{"formula": "monoclinic CaTiTeO6", "sg": "Pc", "xc": "r²SCAN", "net magnetization [Bohr magnetons per atom]": 0.00}
{"formula": "orthorhombic MoO2Cl2", "sg": "Fmm2", "xc": "r2SCAN+rVV10", "incompressibility [GPa]": 25}
{"formula": "tetragonal AlSbO4", "sg": "I41md", "xc": "PBE", "mean atomic volume [Å3/atom]": 10.6}
{"formula": "orthorhombic Na3Zn2Bi3", "sg": "Cmcm", "xc": "r2SCAN+rVV10", "crystal density [g/cm³]": 6.34, "formation energy with respect to competing phases [meV/atom]": 36, "E_coh [eV per atom]": 2.07, "density of states at the Fermi energy [per eV per atom]": 0.087}
{"formula": "LiSr2AlO4", "sg": "I-4", "xc": "HSEsol", "theoretical minimum direct band gap [eV]": 5.84, "crystal density [g/cm³]": 4.34}
{"formula": "CuIrS2", "sg": "Pnma", "xc": "r²SCAN", "crystal density [g/cm³]": 8.25, "formation energy with respect to competing phases [meV/atom]": 108, "E_coh [eV per atom]": 4.56}
{"formula": "orthorhombic Ce2ScB5", "sg": "Pmma", "xc": "PBE", "incompressibility [GPa]": 123}
{"formula": "brannerite-type MgV2O6", "lab value": "volume = 11.28 Å³/atom (diffraction)", "xc": "r²SCAN", "mean atomic volume [Å3/atom]": 11.2}
{"formula": "cubic CuTi2S4", "xc": "r²SCAN", "crystal density [g/cm³]": 3.84, "formation energy with respect to competing phases [meV/atom]": -25, "E_coh [eV per atom]": 4.94, "density of states at the Fermi energy [per eV per atom]": 0.46}
{"formula": "tetragonal SrGeB2O6", "sg": "P4cc", "case": "non-spin-polarized", "xc": "r²SCAN", "heat of formation [eV per atom]": -2.49}
{"formula": "monoclinic BaCuScSe3", "sg": "P21/m", "xc": "HSEsol", "mean atomic volume [Å3/atom]": 24.3}
{"formula": "tetragonal AgO", "sg": "I41/a", "xc": "PBE", "incompressibility [GPa]": 68}